DFT results

Calculations on spinel LiV₂O₄ (-3% uniaxial strain parallel to [001]) with PBEsol yield a volume of 10 Å³ per atom. As measured, unstrained LiV2O4 (Fd-3m) has a volume of 10.00 Å³/atom (295 K, diffraction). With WC, we obtain for Mo₂Co [Fm3̄m] (remark: not the ground state) a volume of 15 Å³ per atom.